Computed values

At the PBEsol+D3(BJ) level, AlGaSbBi (I2_12_12_1) (remark: doubtful: it includes the strain energy of another functional's geometry) shows a ΔEf of 0.07 eV per atom.
At the PBE+D3(BJ) level, Cd3Hg2S2Te3 (Cm) (remark: doubtful: it includes the strain energy of another functional's geometry) shows a ΔEf of -0.29 eV per atom.
According to PBE+D3(BJ), wurtzite cadmium selenide (P6_3mc) has a ΔEf of -0.55 eV per atom. Experimentally, it has a formation enthalpy of -136 kJ/mol, or -0.705 eV/atom (α (hexagonal), 298 K).
According to PBEsol, HfTa3Se3O5 (Pmm2) has a ΔEf of -1.94 eV per atom.
According to PBEsol, SnGeO4 (P-421m) has a ΔEf of -1.75 eV per atom.
At the PBEsol level, ThNiIn (P-62m) shows a ΔEf of -0.50 eV per atom.
At the PBEsol level, Ti5MoN6 (C2/m) shows a ΔEf of -1.70 eV per atom.
At the PET-MAD-S 1.6 (machine-learned potential) level, LiKF2 (I-42d) shows a ΔEf of -3.03 eV per atom.
At the PBE level, InGaO3 II (remark: doubtful: it includes the strain energy of another functional's geometry) shows a ΔEf of -1.68 eV per atom.
According to PET-MAD-S 1.6 (machine-learned potential), Al5P3Sb2 (Cm) has a ΔEf of -0.48 eV per atom.
At the PBE+D3(BJ) level, HfZrTaS6 (Cm) shows a ΔEf of -1.50 eV per atom.
According to PBEsol, InCu3O2 (R-3m) (remark: doubtful: it includes the strain energy of another functional's geometry) has a ΔEf of -0.36 eV per atom.
According to WC, Sc4Ga3AlN8 (Cm) has a ΔEf of -1.46 eV per atom.
At the PET-MAD-S 1.6 (machine-learned potential) level, an isolated sheet of GeSb2SeTe3 (R3m) (thickness 1 layer) (remark: doubtful: it includes the strain energy of another functional's geometry) shows a ΔEf of -0.11 eV per atom.
According to MACE-MPA-0 (machine-learned potential), Cu6HfFeSb4 (I4mm) has a ΔEf of 0.06 eV per atom.
According to LDA, MnP-type palladium monosilicide (Pnma) (remark: doubtful: it includes the strain energy of another functional's geometry) has a ΔEf of -0.63 eV per atom. As measured, it has a formation enthalpy of -57.8 kJ/mol.
At the LDA level, GaAlAsSb (P3m1) (remark: doubtful: it includes the strain energy of another functional's geometry) shows a ΔEf of -0.23 eV per atom.
At the PBE level, Ta2V2C3N (Fmm2) shows a ΔEf of -0.37 eV per atom.
According to PBE+D2, w-boron nitride (P6_3mc) (remark: doubtful: it includes the strain energy of another functional's geometry) has a ΔEf of -1.27 eV per atom. Measurements on it find a formation enthalpy of -262 kJ/mol (w-BN (wurtzitic), 298 K, derived from measured w-BN to h-BN transformation enthalpy, differential scanning calorimetry).
According to MACE-MPA-0 (machine-learned potential), Mg2Hg6SeSTe6 (R3m) has a ΔEf of -0.37 eV per atom.
According to PET-OMat-S (machine-learned potential), WAlN2 (Cm) has a ΔEf of -0.57 eV per atom.
According to TPSS, AuCuSn2 (R3) (remark: doubtful: it includes the strain energy of another functional's geometry) has a ΔEf of -0.10 eV per atom.
According to PBE, Al2BP3 (Pm) has a ΔEf of -0.35 eV per atom.
At the SevenNet-l3i5 (machine-learned potential) level, Ba2ZrTiO6 (P4/mmm) shows a ΔEf of -3.15 eV per atom.
At the r²SCAN level, Cd2Zn3S4Se (R3m) shows a ΔEf of -0.87 eV per atom.
At the MACE-MPA-0+D3(BJ) (machine-learned potential) level, KLiTa2O6 (R3) shows a ΔEf of -2.84 eV per atom.
At the r2SCAN+D4 level, Al6P2As3Sb (Cm) shows a ΔEf of -0.56 eV per atom.
According to PBEsol, Mg2H4MoWO10 (P1) (remark: doubtful: it includes the strain energy of another functional's geometry) has a ΔEf of -1.96 eV per atom.
According to PBEsol, AuTe2I (Pmma) has a ΔEf of -0.18 eV per atom.
According to LDA, bismuth telluride chloride (P6_3mc) (remark: doubtful: it includes the strain energy of another functional's geometry) has a ΔEf of -0.64 eV per atom. As measured, it has a formation enthalpy of -165.2 kJ/mol (298 K, from decomposition vapour pressure data).
At the PBE level, Nb2WMo2 (R-3m) (remark: doubtful: it includes the strain energy of another functional's geometry) shows a ΔEf of -0.06 eV per atom.
According to r²SCAN, HfVO4 (P2_1) (remark: doubtful: it includes the strain energy of another functional's geometry) has a ΔEf of -3.10 eV per atom.